Formula  Symmetry  Case  Functional  Remark  Result  measured
Ga2Al4As5P  P3m1  -  r2SCAN meta-GGA  -  lattice parameter a 3.977 angstrom; c-axis length 19.65 angstrom; mass density 4.029 g/cm3; average nearest-neighbour interatomic distance 2.431 angstrom  -
Au5CrAs  P4/mmm, tetragonal  -  DFT (PBEsol)  not the ground state; doubtful  lattice parameter a 4.044 angstrom  -
RhRuZr6  I4/mmm, tetragonal  -  r2SCAN meta-GGA  -  lattice parameter a 4.660 angstrom; c-axis length 14.85 angstrom; mass density 7.735 g/cm3; average nearest-neighbour interatomic distance 2.908 angstrom  -
Ni4PdCoPt2Si4  Fmm2, orthorhombic  -  r2SCAN meta-GGA  -  lattice parameter a 6.985 angstrom; unit cell dimension b 7.003 angstrom; c-axis length 12.00 angstrom; mass density 10.21 g/cm3; average nearest-neighbour interatomic distance 2.295 angstrom  -
ZrSn2S4Se2  Cm  +0.8% uniaxial strain along [010]  HSE06+D3  -  lattice parameter a 13.84 angstrom; unit cell dimension b 3.733 angstrom; c-axis length 9.044 angstrom; mass density 4.566 g/cm3; average nearest-neighbour interatomic distance 2.568 angstrom; minimum distance from Se to its nearest neighbors 2.647 angstrom  -
AlLiSe2  I-42d, tetragonal  -  HSE06 hybrid DFT  -  lattice parameter a 5.863 angstrom; c-axis length 10.77 angstrom; mass density 3.444 g/cm3; average nearest-neighbour interatomic distance 2.433 angstrom  -
AlGaIn2P4  R3m, rhombohedral  (0001)-plane biaxial strain: +0.8%  r2SCAN meta-GGA  -  lattice parameter a 4.046 angstrom; c-axis length 39.37 angstrom; mass density 4.019 g/cm3; average nearest-neighbour interatomic distance 2.431 angstrom; minimum distance from Al to its nearest neighbors 2.355 angstrom; distance from aluminum to the furthest atom in its first coordination sphere 2.441 angstrom  -
C34H26  P-1, triclinic  external pressure of 0.5 GPa  rVV10  -  lattice parameter a 6.232 angstrom; unit cell dimension b 7.950 angstrom; c-axis length 11.29 angstrom; mass density 1.325 g/cm3; average nearest-neighbour interatomic distance 1.132 angstrom; minimum distance from H to its nearest neighbors 1.088 angstrom  -
MoZrSi  Pnma, orthorhombic  (001)-plane biaxial strain: -0.75%  r2SCAN meta-GGA  -  lattice parameter a 6.937 angstrom; unit cell dimension b 3.498 angstrom; c-axis length 8.257 angstrom; mass density 7.136 g/cm3; average nearest-neighbour interatomic distance 2.588 angstrom; minimum distance from Zr to its nearest neighbors 2.731 angstrom  -
AuSr8N4  R-3m, rhombohedral  -  r2SCAN meta-GGA  -  lattice parameter a 7.718 angstrom; c-axis length 21.64 angstrom; mass density 4.257 g/cm3; average nearest-neighbour interatomic distance 2.652 angstrom  -
Te2Se  P6_3mc, hexagonal  -1.5% strain applied along the [0001] axis  HSE06+D3  -  lattice parameter a 4.047 angstrom; c-axis length 12.61 angstrom; mass density 6.204 g/cm3; average nearest-neighbour interatomic distance 2.873 angstrom; minimum distance from Se to its nearest neighbors 2.821 angstrom; distance from selenium to the furthest atom in its first coordination sphere 2.821 angstrom  -
α-TeO2  P4_12_12, tetragonal  -  HSE06 hybrid DFT  -  lattice parameter a 4.861 angstrom; c-axis length 7.678 angstrom; mass density 5.843 g/cm3; distance from oxygen to the furthest atom in its first coordination sphere 2.113 angstrom  a = 4.81, c = 7.613 Å (paratellurite, tetragonal), density 5.9 g/cm³ (paratellurite, single crystal, 293 K)
Mo3W2Ta3  Pmmm, orthorhombic  (001)-plane biaxial strain: +2%  r2SCAN meta-GGA  -  lattice parameter a 4.616 angstrom; unit cell dimension b 4.636 angstrom; c-axis length 6.327 angstrom; mass density 14.70 g/cm3; average nearest-neighbour interatomic distance 2.793 angstrom; minimum distance from Mo to its nearest neighbors 2.787 angstrom  -
Co2MnTi  P4/mmm, tetragonal  -  DFT (PBEsol)  -  lattice parameter a 3.972 angstrom; c-axis length 3.008 angstrom; mass density 7.722 g/cm3; average nearest-neighbour interatomic distance 2.491 angstrom  -
Ti7C2N5  C2/m, monoclinic  external pressure of 4 GPa  r2SCAN meta-GGA  -  lattice parameter a 9.955 angstrom; unit cell dimension b 3.003 angstrom; c-axis length 9.012 angstrom; mass density 5.318 g/cm3; average nearest-neighbour interatomic distance 2.107 angstrom; minimum distance from N to its nearest neighbors 2.102 angstrom  -
Ga2Al6P6BiSb  Cm  at 1 GPa  r2SCAN meta-GGA  -  lattice parameter a 27.19 angstrom; unit cell dimension b 3.967 angstrom; c-axis length 6.871 angstrom; mass density 3.788 g/cm3; average nearest-neighbour interatomic distance 2.399 angstrom; minimum distance from P to its nearest neighbors 2.353 angstrom  -
ordered CuS0.5Te0.5  R3m, rhombohedral  external pressure of 1.5 GPa  r2SCAN meta-GGA  -  lattice parameter a 3.738 angstrom; c-axis length 60.14 angstrom; mass density 5.888 g/cm3; average nearest-neighbour interatomic distance 2.309 angstrom; minimum distance from S to its nearest neighbors 2.183 angstrom; distance from sulfur to the furthest atom in its first coordination sphere 2.260 angstrom  -
Hf5Se4  I4/m, tetragonal  -  r2SCAN meta-GGA  -  lattice parameter a 10.41 angstrom; c-axis length 3.516 angstrom; mass density 10.53 g/cm3; average nearest-neighbour interatomic distance 2.754 angstrom  -
Zr3S3Se2Te  Cm, monoclinic  (001)-plane biaxial strain: -3%  r2SCAN+D3(BJ)  -  lattice parameter a 18.91 angstrom; unit cell dimension b 3.648 angstrom; c-axis length 6.349 angstrom; mass density 4.978 g/cm3; average nearest-neighbour interatomic distance 2.595 angstrom; minimum distance from Se to its nearest neighbors 2.642 angstrom  -
MnIrZn4  C2/m  -  DFT (PBEsol)  -  lattice parameter a 8.935 angstrom; unit cell dimension b 4.204 angstrom; c-axis length 5.286 angstrom; mass density 10.54 g/cm3; average nearest-neighbour interatomic distance 2.476 angstrom; ∠(a, c) of the conventional cell 126.2 degrees  -
Nb3TiSi2Sn2  P-6m2, hexagonal  -  r2SCAN meta-GGA  -  lattice parameter a 3.630 angstrom; c-axis length 26.71 angstrom; mass density 6.757 g/cm3; average nearest-neighbour interatomic distance 2.593 angstrom  -
TaTi2C  P6_3/mmc, hexagonal  external pressure of 20 GPa  r2SCAN meta-GGA  -  lattice parameter a 2.910 angstrom; c-axis length 14.16 angstrom; mass density 9.230 g/cm3; average nearest-neighbour interatomic distance 2.267 angstrom; minimum distance from Ti to its nearest neighbors 2.060 angstrom; distance from titanium to the furthest atom in its first coordination sphere 2.060 angstrom  -
Al2Ga2N3P  R3m, rhombohedral  (0001)-plane biaxial strain: -0.5%  r2SCAN meta-GGA  -  lattice parameter a 3.265 angstrom; c-axis length 33.10 angstrom; mass density 4.342 g/cm3; average nearest-neighbour interatomic distance 1.976 angstrom; minimum distance from N to its nearest neighbors 1.891 angstrom; distance from nitrogen to the furthest atom in its first coordination sphere 1.988 angstrom  -
stannite SnCdCu2Te4  -  (110)-plane biaxial strain: -1.2%  r2SCAN meta-GGA  -  lattice parameter a 6.248 angstrom; c-axis length 12.23 angstrom; mass density 6.045 g/cm3; average nearest-neighbour interatomic distance 2.630 angstrom; minimum distance from Te to its nearest neighbors 2.568 angstrom; distance from tellurium to the furthest atom in its first coordination sphere 2.832 angstrom  unstrained SnCdCu2Te4 (I-42m): a = 6.198, c = 12.256 Å (powder); unstrained SnCdCu2Te4 (stannite, I-42m): density 6.127 g/cm³ (300 K, X-ray)